SnPtS4, nanosheet by MACE-MPA-0 (machine-learned potential) -> formation enthalpy -0.36 eV per atom
Ga3As2Sb (010) (space group Imm2, orthorhombic), 12.4-Å-thick slab by DFT (PBEsol) -> valence band maximum below the vacuum level 4.55 eV
AgAu3Hg4Te4I4 (space group Pm, monoclinic) by DFT (PBEsol) -> ρ 8.046 g/cm^3, mean nearest-neighbor separation 2.719 angstrom, lattice constant a 10.01 angstrom, length of lattice vector b 4.847 angstrom, length of lattice vector c 10.72 angstrom, interaxial angle β in the conventional cell 90.35 degrees
boron nitride, (110) thin film, ~9 Å thick by DFT (PBE) -> valence band maximum below the vacuum level 6.65 eV
anhydrite (anhydrous calcium sulfate), neutral S vacancy, 36 atoms/cell by PBE+D3 -> calculated largest eigenvalue gap in the neighborhood of the Fermi level 3.162 eV, calculated highest occupied to lowest unoccupied eigenvalue gap 1.491 eV
InGa4As5 (space group R3m, rhombohedral) by DFT (PBE) -> lattice constant a 4.127 angstrom, length of lattice vector c 50.64 angstrom, ρ 5.125 g/cm^3, mean nearest-neighbor separation 2.502 angstrom, shortest interatomic distance d_min 2.480 angstrom
HfZrN2Cl2 (space group R3m), sheet, 1 layer by optB88-vdW -> CBM depth below vacuum 4.85 eV
In2CO (11-20) (space group P-6m2, hexagonal), 7.7-Å-thick slab by DFT (PBEsol) -> calculated energy band gap 0.00 eV
GST-124 (space group R3m, rhombohedral), nanosheet, 1 monolayer by DFT (r2SCAN) (remark: doubtful) -> valence band maximum below the vacuum level 5.19 eV
LaRu2Si2 (space group I4/mmm, tetragonal) by DFT (PBE) -> lattice constant a 4.243 angstrom, length of lattice vector c 9.998 angstrom, ρ 7.330 g/cm^3, mean nearest-neighbor separation 2.573 angstrom, shortest interatomic distance d_min 2.397 angstrom; vs lab value: a = 4.22, c = 9.951 Å (diffraction)
Rb2KAsCl5F (space group I4mm) by SCAN (remark: doubtful: it includes the strain energy of another functional's geometry) -> enthalpy of mixing ΔH_mix from the Fm-3m end members Rb2KAsF6 and Rb2KAsCl6 -4.892 meV per atom
Hf3TiN4 (space group Cmmm, orthorhombic), W incorporated on the Hf sublattice (site 1 of 2), 8.33% W substitution by DFT (PBE) -> lattice constant a 6.292 angstrom, length of lattice vector b 8.926 angstrom, length of lattice vector c 3.167 angstrom, doped-site bond distance d_avg, averaged over the 6 nearest neighbours 2.255 angstrom, change in cell volume per atom -0.932 %